Computed values

CsBi2CuS4 [Cmc21] by PBE => volume 27.6 Å³ per atom [expt.: volume = 26.35 Å³/atom (diffraction)]
EuCo2Al9 [P6/mmm] by r²SCAN => energy of formation -0.40 eV per atom
Mn3CrPN5 [P2_1] by r²SCAN => computed least direct gap 0.19 eV
Li2PdO2 [I4/mmm] by r²SCAN => bulk modulus 91 GPa
TaNiAs [Pnma], element: Ni, temperature: 1200, vacancies: 2 by PET-MAD, by classical dynamics (remark: an upper limit) => log10 of Ni's tracer diffusion coefficient (or its upper limit) at 1200 K with 2% of its sites empty, in dynamics under a universal potential -8.30 cm²/s
Li3Fe4P4 [P4mm] by r²SCAN => energy of formation -0.50 eV per atom
BaHoFe2O5 [P4/mmm] by PBE => density 7.12 g/cm³, energy above competing phases 88 meV/atom, states at Fermi level 0.58 per eV per atom
monoclinic TaNi3 by PBE => net moment 0.00 μB per atom
bismuthyl bromide [Pnma] by PBE => computed band gap 2.73 eV [expt.: BiOBr (P4/nmm): band gap = 2.83 eV (powder, diffuse reflectance)]
chromous fluoride [C2/m] by PBE => largest atomic moment 2.97 μB, magnetisation 0.94 T [expt.: CrF2 (distorted rutile, P21/c): ordered moment = 3.96 μB (for Cr)]
CsVWO6 [Imma] by r²SCAN => volume 14.3 Å³ per atom
AgZn2BS4 [I-4] by r²SCAN => net moment 0.00 μB per atom
TlYS2 [P-3m1] by HSE06 => computed least direct gap 3.05 eV
CaMn2Pt2 [I4/mmm] by r²SCAN => density 9.25 g/cm³, cohesive energy 4.71 eV/atom, states at Fermi level 0.268 per eV per atom
Cr3Re2C3 [P-6m2] by r²SCAN => largest atomic moment 0.94 μB, magnetisation 0.00 T, size of the spin polarisation at Fermi level 0.0 %, lead of parallel spins over the best other order -21 meV per magnetic atom
KTcOF3 [Cmcm] by r²SCAN => computed band gap 1.04 eV
AgHg2InTe4 [I-42m] by r2SCAN+rVV10 => shear modulus 13 GPa, Young's modulus 36 GPa
KNb2MoF6 [R-3m] by r2SCAN+U (remark: the magnetic order is undecided) => net moment 0.01 μB per atom
SrPb2TeO6 [R-3], gap: HSE06, wavelength: 589, thickness: 500 by r2SCAN with independent particles and HSE06's gap, at long wavelengths => long-wave refractive index by independent particles 2.13, long-wave birefringence by independent particles 0.041
MnPoBr6 [P-31c] by r2SCAN+U+rVV10 => density 4.85 g/cm³, energy above competing phases -10 meV/atom
NaFe2F6 [P2] by r2SCAN+U (remark: the magnetic order is undecided) => largest atomic moment 4.04 μB, magnetisation 0.00 T, lead of parallel spins over the best other order -27 meV per magnetic atom
KYMgTe3 [Cmcm] by r²SCAN => density 4.23 g/cm³, energy above competing phases 31 meV/atom, cohesive energy 3.69 eV/atom
Be2BPN4 [I-4] by HSE06 => computed least direct gap 5.10 eV
LiSrAs [P-6m2] by r²SCAN => volume 23.9 Å³ per atom [expt.: LiSrAs (Pnma): volume = 23.13 Å³/atom (295 K, diffraction)]
Ta2ReCo [Fm-3m], no spin by r²SCAN => shear modulus 89 GPa, Young's modulus 240 GPa
KAsSeS [Pm] by rev-vdW-DF2 => energy of formation -0.63 eV per atom
CsNbN2 [I-42d] by PBE => volume 21.7 Å³ per atom
HfNiBi [F-43m] by r²SCAN => density 12.35 g/cm³, cohesive energy 4.67 eV/atom, states at Fermi level 0.558 per eV per atom
TaNbN2 [P-6m2] by r²SCAN => computed band gap 0.00 eV
aluminum oxide chloride [P4_2/nmc] by r²SCAN => volume 15.6 Å³ per atom [expt.: AlOCl (Pmmn): volume = 16.71 Å³/atom (diffraction)]
Bi2CoTcO6 [R3] by r²SCAN => energy of formation -1.34 eV per atom
CsCuZrTe3 [Cmcm] by HSE06 => computed least direct gap 0.20 eV